Within MACE-MPA-0 (machine-learned potential), cubic antiperovskite NPSr3 is found to have a polycrystalline longitudinal elastic wave velocity vl of 4.301 km/s, a speed of sound (shear waves, polycrystal) of 2.476 km/s and an elastic Debye temperature θD of 275.6 K.

rock-salt germanium selenide was studied in LDA, where its polycrystalline longitudinal elastic wave velocity vl equals 4.856 km/s, its speed of sound (shear waves, polycrystal) equals 2.923 km/s and its elastic Debye temperature θD equals 344.2 K.

Within PET-OMat-S (machine-learned potential), Laves phase Bi2Cs is found to have a polycrystalline longitudinal elastic wave velocity vl of 2.509 km/s, a speed of sound (shear waves, polycrystal) of 1.329 km/s and an elastic Debye temperature θD of 129.7 K. In the lab, Bi2Cs (Fd-3m) shows a Debye temperature of 123 K (single crystal, calorimetric, low-temperature specific heat).

cubic SnO (tin monoxide) (No. 225) was studied in PBE, where its polycrystalline longitudinal elastic wave velocity vl equals 4.321 km/s, its speed of sound (shear waves, polycrystal) equals 1.895 km/s and its elastic Debye temperature θD equals 248.9 K. Measurements on SnO (P4/nmm) find a Debye temperature of 245 K.